Computed values

chalcopyrite zinc silicon diarsenide (I-42d) by HSE06+D3 => total magnetic moment per atom 0.00 μ_B/atom
In5Bi3 (I4/mcm) by PBEsol => total magnetic moment per atom 0.00 μ_B/atom
Pb2CdTeO6 (P2_1/c) by r2SCAN => ΔE_f -1.26 eV per atom
hcp scandium by r2SCAN => largest atom-resolved magnetic moment 0.45 μ_B, spontaneous magnetization 0.32 T, magnitude of the spin polarization at the Fermi level 16 %, ferromagnetic stabilization energy relative to the lowest competing magnetic order 13.5 meV per magnetic atom
tetragonal Sr2ZnMoO6 by HSE06 => theoretical bandgap energy 3.80 eV [expt.: band gap 2.7 eV (powder, diffuse reflectance)]
ZnIn2SnSb4 (I-42m) by r2SCAN+rVV10 => ρ 5.69 g/cm^3, energy above the convex hull of competing phases 5 meV atom⁻¹, atomization energy per atom 2.84 eV per atom
Ca8Ti15GeO40 (Cm) by r2SCANh => ΔE_f -3.34 eV per atom
NdTaO4 (C2/c) by HSE06 (remark: 4f moments left out) => total magnetic moment per atom 0.00 μ_B/atom
Mg15Hf48AuN16 (Fmm2) by r2SCAN => V/N 17.7 Å³ per atom
La2RhAl4Ge2 (I4/mmm) by r2SCAN => V/N 20.8 Å³ per atom
Pu2Pt3 (Cmce) by r2SCAN => largest atom-resolved magnetic moment 4.82 μ_B, spontaneous magnetization 0.00 T, magnitude of the spin polarization at the Fermi level 0.00 %, ferromagnetic stabilization energy relative to the lowest competing magnetic order -8 meV per magnetic atom
zircon-type scandium orthovanadate by r2SCAN => modulus of elasticity in shear 47 GPa, Young's modulus 129 GPa
YZr2In (Cmcm) by r2SCAN => average vacancy-set energy 2.12 eV
(102) BiOS surface (I4/mmm) by r2SCAN+D4 => γ_surf 0.62 J m-2
HfNbNi6 (Pmm2) by r2SCAN => total magnetic moment per atom 0.00 μ_B/atom
KPd2Sn (R-3m) by r2SCAN => ρ 5.75 g/cm^3, energy above the convex hull of competing phases 28 meV atom⁻¹, atomization energy per atom 3.47 eV per atom, DOS at E_F 0.37 per eV per atom
Ta5Ge3B (P6_3/mcm) by r2SCAN => ρ 13.81 g/cm^3, energy above the convex hull of competing phases 12 meV atom⁻¹, atomization energy per atom 6.90 eV per atom, DOS at E_F 0.43 per eV per atom
Ge3AsTe6 (P2_1/m) by r2SCAN+D4 => total magnetic moment per atom 0.00 μ_B/atom
Co4GaGe3 (R3) by OFR2 (remark: the magnetic order is undecided) => largest atom-resolved magnetic moment 0.37 μ_B, spontaneous magnetization 0.15 T, magnitude of the spin polarization at the Fermi level 76 %, ferromagnetic stabilization energy relative to the lowest competing magnetic order 1 meV per magnetic atom
wurtzite CdS (P63mc) by r2SCAN => ρ 4.73 g/cm^3, atomization energy per atom 2.81 eV per atom [expt.: density 4.82 g/cm³ (300 K), cohesive energy 2.84 eV per atom (heats of formation)]
(111) TaW3B4 surface (Pmm2) by r2SCAN (remark: on the TaWB2 side of (111), O next to Ta, H to B and Ta) => activation barrier E_a for H2O(ads) dissociation calculated with the r2SCAN functional 0.69 eV, E_FS(H2O dissociation, adjacent fragments, r²SCAN) -1.52 eV, r²SCAN transition state energy for dissociative chemisorption of H2O -0.299 eV
(211) A15 Mo3Ga surface by r2SCAN => work function φ 4.23 eV
ordered Ga0.5Al0.5Sb0.5As0.5 (R3m) by r2SCAN+rVV10 => total magnetic moment per atom 0.00 μ_B/atom
Sc2Ge2O7 (P21/c) by r2SCAN+rVV10 => ΔE_f -2.74 eV per atom